DFT results

rock-salt HfC [Fm-3m] by HSE06 (remark: without LO-TO splitting) -> top optical phonon 423 cm⁻¹
CuNb2Sb3 [P-4m2] by GGA-PBEsol (remark: without LO-TO splitting) -> top optical phonon 229 cm⁻¹
scandium niobium oxide ScNbO<sub>4</sub> [Pnc2, #30] by PET-OMAD-S (machine-learned potential) (remark: without LO-TO splitting) -> top optical phonon 817 cm⁻¹
ZnAu2Sn [Fm-3m] by vdW-DF-cx (remark: without LO-TO splitting) -> top optical phonon 117 cm⁻¹
sodium silver telluride NaAgTe [P6<sub>3</sub>/mmc, #194] by SevenNet-l3i5 (machine-learned potential) (remark: without LO-TO splitting) -> top optical phonon 143 cm⁻¹
Bi2S3 [R-3c], +1.6% uniaxial strain along [0001] by GGA-PBEsol (remark: without LO-TO splitting) -> top optical phonon 284 cm⁻¹
6H-SiC [P6<sub>3</sub>mc, #186], -0.5% biaxial strain in the (10-10) plane by r²SCAN (remark: without LO-TO splitting) -> top optical phonon 966 cm⁻¹ [lab value: unstrained SiC (3C (zinc blende), F-43m): highest zone-centre phonon = 797.5 cm⁻¹ (292 K, FTIR reflectance)]
chromium oxide Cr<sub>6</sub>O [P-31m, #162] by PET-OMAD-S (machine-learned potential) (remark: without LO-TO splitting) -> top optical phonon 618 cm⁻¹
magnesium zinc oxide Mg<sub>2</sub>Zn<sub>3</sub>O<sub>5</sub> [Cm, #8], on the lattice of Cd2Zn3O5 by HSE06 (remark: without LO-TO splitting) -> top optical phonon 522 cm⁻¹
silver zinc chloride AgZnCl<sub>3</sub> [Cmc2<sub>1</sub>, #36] by LDA (remark: without LO-TO splitting) -> top optical phonon 337 cm⁻¹
cadmium magnesium oxide CdMgO<sub>2</sub> [P4/mmm, #123] by r²SCAN (remark: without LO-TO splitting) -> top optical phonon 508 cm⁻¹
VWSi2C4 [P3m1], on the lattice of NbWSi2C4 by MACE-MPA-0 (machine-learned potential) (remark: without LO-TO splitting) -> top optical phonon 673 cm⁻¹
nickel aluminum germanide NiAlGe [F-43m, #216], +2.4% uniaxial strain along [110], other dimensions held by GGA-PBEsol (remark: without LO-TO splitting) -> top optical phonon 285 cm⁻¹
CrGa<sub>2</sub> intermetallic [P6/mmm, #191] by GGA-PBEsol (remark: without LO-TO splitting) -> top optical phonon 250 cm⁻¹
LiHg<sub>2</sub>BSe<sub>4</sub> [I-4, #82], +3% biaxial strain in the (001) plane by PET-MAD-S 1.6 (machine-learned potential) (remark: without LO-TO splitting) -> top optical phonon 525 cm⁻¹
Sc2AgIn [Fm-3m] by BEEF-vdW (remark: without LO-TO splitting) -> top optical phonon 184 cm⁻¹
L12 TiAl<sub>3</sub> by r²SCAN (remark: without LO-TO splitting) -> top optical phonon 362 cm⁻¹
VTiSiC3 [P3m1], at 6 GPa by PET-OMat-S (machine-learned potential) (remark: without LO-TO splitting) -> top optical phonon 796 cm⁻¹
Sr<sub>4</sub>ZnIn intermetallic [P4/mmm, #123], -2.4% uniaxial strain along [001] by GGA-PBEsol (remark: without LO-TO splitting) -> top optical phonon 118 cm⁻¹
Ba<sub>2</sub>SrP<sub>2</sub>O<sub>6</sub> [C2/m, #12] by r²SCAN (remark: without LO-TO splitting) -> top optical phonon 911 cm⁻¹
Sc<sub>2</sub>SiGeS<sub>6</sub> [R3, #146] by r2SCAN+D3(BJ) (remark: without LO-TO splitting) -> top optical phonon 517 cm⁻¹
Ga<sub>3</sub>Al<sub>3</sub>P<sub>4</sub>As<sub>2</sub> [Pmm2, #25] by r²SCAN (remark: without LO-TO splitting) -> top optical phonon 451 cm⁻¹
HgZnSe2 [Pmc21] by GGA-PBEsol (remark: without LO-TO splitting) -> top optical phonon 217 cm⁻¹
Ga<sub>4</sub>AlPAs<sub>4</sub> [R3m, #160], -2.25% biaxial strain in the (0001) plane by r²SCAN (remark: without LO-TO splitting) -> top optical phonon 444 cm⁻¹